Mg₂Ge₃O₈ (P4₃32, No. 212) / G0W0 from r2SCAN (with r2SCAN's spin-orbit coupling added) / calculated smallest direct gap from G0W0 with spin-orbit coupling 6.41 eV / calculated G0W0+SOC direct–fundamental gap difference 0.03 eV
GeAsN₃ (P2₁, No. 4) / HSE06 / formation energy from the elements 0.37 eV/atom
TiGaGe (Cmcm, No. 63) / r2SCAN+rVV10, from the optical spectrum / free-carrier plasma frequency ωp 4.57 eV
CaBi₂Te₄ (R3̄m, No. 166) / r2SCAN's bands fitted to HSE06's (with spin-orbit coupling) / HSE06 band gap of the underlying bands, including spin–orbit coupling 0.11 eV
Zn2GeSe4 (I-4) / DD-r2SCANH with spin-orbit coupling / energy by which the lowest direct gap exceeds the band gap with the DD-r2SCANH functional 0.00 eV
Ba2Cd6Sn3 (P-62m) / r²SCAN / net spin moment 0.00 μB per atom
Ce₂ZnAs₄ (P4̄m2, No. 115) / r2SCAN+rVV10 / formation energy from the elements -1.06 eV/atom
Li2MgSnS4 (I-4) / r²SCAN / compression modulus 39 GPa
CrPd₂Cu (P4/mmm, No. 123), (212) surface plane / r²SCAN / E_surf 1.71 J/m^2
orthorhombic barium disilicide, (001) surface plane / r²SCAN / E_surf 0.48 J/m^2
Bi2Sn2Te5 (P-3m1) / HSE06+D3 / volume per atom 31.4 Å³/atom
ordered Ga₀.₇₅Al₀.₂₅N (Cm, No. 8) / HSE06 / calculated smallest valence-to-conduction band separation at the same k-point 3.71 eV / calculated band gap including spin-orbit coupling 3.70 eV; vs lab value: Ga0.75Al0.25N (alloy, amorphous): optical gap 4.1 eV (film, from transmission cutoff near 300 nm, UV-visible transmission); Ga0.75Al0.25N (alloy, P63mc): band gap 3.95 eV (film, 106 nm, 300 K, spectroscopic ellipsometry)
AsTeS₃ (P2₁/m, No. 11) / LDA / compression modulus 40 GPa
Ag₂BeGeS₄ (I4̄2m, No. 121) / r2SCAN+rVV10 / density 4.54 g/cm³ / cohesive energy per atom 3.80 eV/atom
Hf₂O (Pnnm, No. 58), (011) surface plane / r²SCAN / E_vac − EF 3.72 eV
antiperovskite Mn₃InN (Pm3̄m, No. 221) / r²SCAN / shear modulus μ 63 GPa / Young's modulus E 156 GPa